Simulation summary

CuTlF4 in R-3m; revTPSS (remark: doubtful: it includes the strain energy of another functional's geometry); formation energy -1.44 eV/atom
Pb3S2Se in P-3m1; AM05; formation energy -0.59 eV/atom
MgZnSe2 in P-4m2; PBE (remark: without LO-TO splitting); highest zone-center phonon frequency 293 cm-1
Sc2SeTe2, atomically thin sheet, -2.4% uniaxial strain in its plane, at right angles to a shortest lattice vector; GLLB-SC; hole mass (harmonic mean over directions) 0.217 m_e
KYSn2O6 in Fm-3m; HSE06@PBE; calculated smallest direct gap 3.475 eV
ordered Hf0.5Zr0.5O2 in Cmmm, +3% uniaxial strain along [001]; GW (G0W0 from PBEsol); calculated band gap 5.20 eV
BiTe in P-3m1, -2% biaxial strain in the (0001) plane; PBE+D3(BJ); volume 32.9 Å³/atom; vs experimental value: unstrained BiTe (P-3m1): volume = 33.89 Å³/atom (diffraction)
Zn3CdS2SeTe in Cm, +1.5% biaxial strain in the (001) plane, other dimensions held; r2SCAN; energy relative to the unstrained cell 4.253 meV/atom; mean in-plane stress, positive in tension 2.004 GPa
R8 Si in R-3; SCC-DFTB (tight binding) (remark: without LO-TO splitting); highest zone-center phonon frequency 484 cm-1; vs experimental value: Si (Fd-3m): highest zone-centre phonon = 520 cm⁻¹ (Raman scattering)
ordered Mg0.25Cd0.5Zn0.25S in P3m1; PET-OMAD-S (machine-learned potential); bulk modulus 61 GPa
AlBSb2 in C2/m; rVV10; density of states within about 0.2 eV of the Fermi level 0.118 states/eV per atom
Fe2NF in R-3m; MACE-MPA-0 (machine-learned potential); bulk modulus 134 GPa
SnSSe in Imm2; PBE+D3(BJ); density 5.549 g/cm³; mean distance to the nearest neighbour 2.691 Å; lattice constant a 3.720 Å; lattice constant b 23.00 Å; lattice constant c 6.428 Å; mean distance from the Sn site to its 6 nearest neighbours 2.723 Å
Ba2LaNbO6 in Fm-3m, on the lattice of Ba2LuNbO6; PBE; shear modulus (Hill average) 69.58 GPa; Young's modulus (Hill average) 186.7 GPa; elastic constant C11 377.0 GPa; elastic constant C12 105.9 GPa; elastic constant C44 43.00 GPa
TiSi3O8 in C2/m, +2.25% biaxial strain in the (010) plane; PBE; lattice constant a 8.834 Å; lattice constant b 5.487 Å; lattice constant c 4.441 Å; density 4.013 g/cm³; mean distance to the nearest neighbour 1.794 Å; shortest distance from Ti to its first shell of neighbours 1.914 Å
Co6ZnGeC2 in P4/mmm; PET-OMAD-S (machine-learned potential); volume 10.0 Å³/atom